tetragonal Y₂VAsO₈ [I4̄m2]
functional: WC
calculated band gap: 3.39 eV

hexagonal NaTlSe₂ [P6̄m2]
functional: r²SCAN
energy of formation: -0.66 eV per atom

monoclinic PbCd₃Se₃S [Cm]
functional: r²SCAN
density: 5.604 g/cm³
mean distance to the nearest neighbour: 2.626 Å
lattice constant a: 8.817 Å
lattice constant b: 8.746 Å
lattice constant c: 7.402 Å
β of the conventional cell: 122.4 °

tetragonal LaCoBN [P4/nmm]
functional: PET-OMAD-S (machine-learned potential)
remark: without LO-TO splitting
top optical phonon: 950 cm⁻¹

tetragonal Zr₄GeSi [I422]
functional: PET-OMat-S (machine-learned potential)
lowest optical phonon at the zone centre (negative if imaginary): 128.7 cm⁻¹

monoclinic BiSBr [P2₁/m], +0.8% biaxial strain in the (100) plane
functional: rVV10
lowest optical phonon at the zone centre (negative if imaginary): 37.80 cm⁻¹

hexagonal LaHf₃ [P6̄m2]
functional: SevenNet-l3i5 (machine-learned potential)
volume: 25.4 Å³ per atom

trigonal PtZr₂S₃Se₃ [P3m1]
functional: HSE06+D3(BJ)
bulk modulus: 51 GPa

Ni2In-type MnCoGe
functional: LDA
density of states within about 0.2 eV of the Fermi level: 0.882 states/eV per atom
spin polarisation near the Fermi level: -21.01 %
largest spin moment on one atom: 2.720 μB
experiment: ordered moment = 2.4 μB (hexagonal Ni2In-type, for Mn, NMR)

monoclinic Cd₂Sn₂BiAs₃ [C2]
functional: PET-OMat-S+D3(BJ) (machine-learned potential)
shear modulus (Hill average): 17.51 GPa
Young's modulus (Hill average): 46.01 GPa
Poisson's ratio (Hill average): 0.314
longitudinal speed of sound in a polycrystal: 3.252 km/s
transverse speed of sound in a polycrystal: 1.694 km/s
elastic Debye temperature: 180.7 K

cubic Na₃TeF [Pm3̄m], at 2 GPa
functional: B1WC
calculated band gap: 3.52 eV

orthorhombic K₂TlI₃ [Immm]
functional: HSE06
calculated band gap: 4.08 eV

monoclinic Cu₂GeO₂ [C2/c]
functional: r²SCAN
remark: without LO-TO splitting
top optical phonon: 594 cm⁻¹

monoclinic MgPb₂SnTeS₃ [Pm]
functional: r²SCAN
calculated band gap: 0.50 eV

hexagonal NaNbS₂ [P6₃/mmc]
functional: PBEsol
density: 4.279 g/cm³
mean distance to the nearest neighbour: 2.562 Å
lattice constant a: 3.374 Å
lattice constant c: 14.17 Å
mean distance from the S site to its 6 nearest neighbours: 2.639 Å
experiment: a = 3.336, c = 14.52 Å

orthorhombic MgHg₄STe₄ [Imm2]
functional: SOGGA11
calculated band gap: 0.40 eV

RbCdClBr2 [P21/m], +1.5% biaxial strain in the (001) plane
functional: PBEsol
energy relative to the unstrained cell: 0.905 meV/atom
mean in-plane stress, positive in tension: 0.297 GPa

tetragonal Cs₂RuBr₂Cl₄ [I4/mmm]
functional: vdW-DF2
density of states within about 0.4 eV of the Fermi level: 0.466 states/eV per atom
spin polarisation near the Fermi level: -92.35 %
highest zone-centre vibration of the computed cell: 277.7 cm⁻¹
largest spin moment on one atom: 1.440 μB

Ir5Pt [Cmmm]
functional: PET-MAD-S 1.6 (machine-learned potential)
lowest optical phonon at the zone centre (negative if imaginary): 99.03 cm⁻¹

trigonal Al₂NP [P3m1]
functional: vdW-DF3-opt1
volume: 15.2 Å³ per atom

orthorhombic GaB₂As₃ [Imm2], on the lattice of GaB2P3
functional: rVV10
calculated smallest direct gap: 0.547 eV

tetragonal CuAl [P4₂/mmc], on the lattice of AgAl
functional: TPSS
density of states within about 0.2 eV of the Fermi level: 0.327 states/eV per atom

tetragonal Ga₂S₂Te [I4₁md]
functional: PBEsol
volume: 25.1 Å³ per atom

rhombohedral Bi₃AlSe₆ [R3m]
functional: GFN1-xTB (tight binding)
shear modulus (Hill average): 10.97 GPa
Young's modulus (Hill average): 30.36 GPa
elastic constant C11: 70.69 GPa
elastic constant C12: 49.17 GPa
elastic constant C13: 29.28 GPa
elastic constant C33: 50.24 GPa